Computed values

According to r2SCAN+U and HSE06, the silver nickel ruthenium oxide AgNi$_{2}$RuO$_{6}$ (space group R3) (remark: signs depend on the cell's orientation) has a piezoelectric tensor component e$_{11}$ of -0.35 C m⁻², a piezoelectric tensor component e$_{14}$ of 0.03 C m⁻², a piezoelectric tensor component e$_{15}$ of -0.24 C m⁻², a piezoelectric tensor component e$_{22}$ of 0.22 C m⁻², a piezoelectric tensor component e$_{31}$ of -0.34 C m⁻² and a piezoelectric tensor component e$_{33}$ of -0.83 C m⁻².
According to r²SCAN, yttrium oxytungstate (Y$_{2}$WO$_{6}$) (space group P2$_{1}$2$_{1}$2$_{1}$) has an average volume per atom of 13.0 Å^3/atom. In experiments on Y2WO6 (P212121), the volume is 12.98 Å³/atom (diffraction).
According to r²SCAN, Heusler Co$_{2}$MnSb has a maximum phonon frequency of 270 cm^-1, an average phonon frequency of 193 cm^-1, a Debye temp. (from avg. phonon frequency) of 369 K, a largest phonon DOS gap of 0 cm^-1, a ZPVE of 35.8 meV atom⁻¹ and a c$_{v}$ at 298 K of 0.314 J/(g K).
At the r²SCAN level, CuZn(SO$_{4}$)$_{2}$ (space group P2$_{1}$/c) (at 300 K) shows a cutoff frequency for 50% of the phonon heat transport of 59 cm^-1 and a cutoff frequency for 90% of the phonon heat transport of 185 cm^-1.
According to PBEsol+U, K2Pd3US6 (space group Fmmm, No. 69) has a frequency ω of the strongest infrared-active mode of 250 cm^-1, a maximum IR mode intensity of 315 km/mol, a combined IR intensity of all vibrational modes of 1559 km/mol and a highest polar LO phonon frequency of 353 cm^-1.
At the HSE level, the sodium calcium vanadium oxide NaCaVO$_{4}$ (space group Cmcm) shows an optical permittivity ε$_{opt}$ of 3.03, an optical refractive index of 1.74, a linear birefringence of 0.020, a normal-incidence reflectivity from ε$_{∞}$ of 0.073 and an electronic polarizability of 9.34 Å³ per formula unit.
At the r²SCAN level, NaBa$_{4}$Sb$_{3}$O$_{12}$ (space group Im$\bar{3}$m) (at 300 K) shows a cutoff frequency for 50% of the phonon heat transport of 56 cm^-1 and a cutoff frequency for 90% of the phonon heat transport of 208 cm^-1.
At the r²SCAN level, CaY2O4 (space group Cmcm) shows a distance to the convex hull of 74 meV atom⁻¹, a cohesive energy of 6.71 eV atom⁻¹ and a calculated density of 4.74 g cm⁻³.
At the r²SCAN level, the barium iridium hydride Ba$_{3}$Ir$_{2}$H$_{12}$ (space group P$\bar{3}$m1) shows a calculated band gap of 3.51 eV.
At the r²SCAN level, eta-carbide Mo$_{4}$Ni$_{2}$C shows a vibrational Helmholtz free energy at 50 K of 46 meV atom⁻¹, a vibrational Helmholtz free energy at 100 K of 44 meV atom⁻¹, a vibrational Helmholtz free energy at 200 K of 31 meV atom⁻¹, a vibrational Helmholtz free energy at 298 K of 8 meV atom⁻¹, a vibrational Helmholtz free energy at 600 K of -101 meV atom⁻¹ and a vibrational Helmholtz free energy at 1000 K of -304 meV atom⁻¹.
At the r2SCAN + spin-orbit coupling level, electrons in calcium tin fluoride CaSnF$_{6}$ (space group Fm$\bar{3}$m) shows a S (900 K, doping 1e+18 cm⁻³) of -600 uV/K, a S (900 K, doping 1e+19 cm⁻³) of -402 uV/K, a S (900 K, doping 1e+20 cm⁻³) of -212 uV/K and a S (900 K, doping 1e+21 cm⁻³) of -68 uV/K.
According to r2SCAN + spin-orbit coupling, diplatinum silicide (Pt$_{2}$Si) (space group P$\bar{6}$2m) (remark: The undoped crystal's own electrons and holes change the coefficient by 10 μV/K or more up to 10²¹ per cm³ at 300 K, up to 10²¹ at 600 K and up to 10²¹ at 900 K, and the second set's often at heavier doping and lower temperature too. Those values hang on the overlap, and on giving electrons and holes the same relaxation time. HSE06 gives these bands no gap) has an intrinsic Seebeck coefficient at 300 K of 7 uV/K, an intrinsic Seebeck coefficient at 600 K of 14 uV/K and an intrinsic Seebeck coefficient at 900 K of 19 uV/K.